{"compound": "Co2FeNi", "space_group": "R-3m", "method": "EAM (force field)", "bulk modulus B [GPa]": 164}
{"compound": "BaPbO2S", "space_group": "P4/mmm", "method": "DFT (r2SCAN)", "remark": "doubtful", "electronic DOS in a window of about ±0.2 eV centered on the Fermi energy [states/eV per atom]": 0.239}
{"compound": "As3GaIn3Sb", "space_group": "Pm", "method": "WC", "volume [Å3/atom]": 28}
{"compound": "Ag12SbSn3", "space_group": "Pmm2", "system": "-3% uniaxial deformation along [100]", "method": "DFT-PBEsol", "electronic DOS in a window of about ±0.4 eV centered on the Fermi energy [states/eV per atom]": 0.247, "strain energy [meV/atom]": 5.051, "axial stress under uniaxial loading (tensile positive) [GPa]": -2.938}
{"compound": "Li2NbS6Ta", "space_group": "R3", "system": "(0001) in-plane biaxial strain of -1%", "method": "DFT-PBE", "strain energy [meV/atom]": 1.158, "average in-plane stress (tensile positive) [GPa]": -0.962}
{"compound": "C7NbSi6", "space_group": "R3m", "system": "(0001) in-plane biaxial strain of +2%", "method": "DFT-PBE", "electronic DOS in a window of about ±0.4 eV centered on the Fermi energy [states/eV per atom]": 0.170, "strain energy [meV/atom]": 13.61, "average in-plane stress (tensile positive) [GPa]": 9.477}
{"compound": "Al3Cd2GaS8", "space_group": "C2", "method": "revTPSS", "electron effective mass m* [mₑ]": 0.26}
{"compound": "O3-CrNaO2", "space_group": "R-3m", "system": "-1% uniaxial deformation along [1-100]", "method": "MACE-MPA-0+D3(BJ) (machine-learned potential)", "remark": "not the ground state; without LO-TO splitting", "highest-frequency Γ mode without LO–TO splitting [cm^-1]": 518}
{"compound": "Ca3Cu2O4Cl2", "space_group": "I4/mmm", "method": "PBEsol+D3(BJ)", "electronic DOS in a window of about ±0.4 eV centered on the Fermi energy [states/eV per atom]": 0.146}
{"compound": "antifluorite K2O", "system": "-0.8% uniaxial deformation along [111]", "method": "DFT-PBEsol", "min. optical phonon freq. at Γ (imag. as negative) [cm^-1]": 156.1, "direction-averaged optical dielectric constant": 3.204, "orientationally averaged refractive index in the long-wavelength limit": 1.790, "optical anisotropy Δn (n_e − n_o)": 0.003}
{"compound": "La5O9Y", "space_group": "R3", "method": "rSCAN", "computed E_g^dir [eV]": 4.413}
{"compound": "NiSi2", "space_group": "I4/mmm", "measured": "NiSi2 (Fm-3m): volume = 13.17 Å³/atom (diffraction)", "method": "DFT-PBEsol", "volume [Å3/atom]": 12}